First-principles data

r2SCAN+rVV10 gives PbSb2Te4 (R-3m) (+4.5% biaxial strain in the (0001) plane) a unit-cell parameter a of 4.564 Å, a c-axis lattice parameter of 40.16 Å, a crystallographic density D<sub>x</sub> of 6.608 g cm⁻³, an average nearest-neighbor distance of 3.139 Å, a shortest Sb nearest-neighbour distance of 3.062 Å and a longest Sb–X distance (X = first-shell neighbor) of 3.235 Å. When unstrained PbSb2Te4 (R-3m) is measured, a = 4.35, c = 41.712 Å (X-ray diffraction).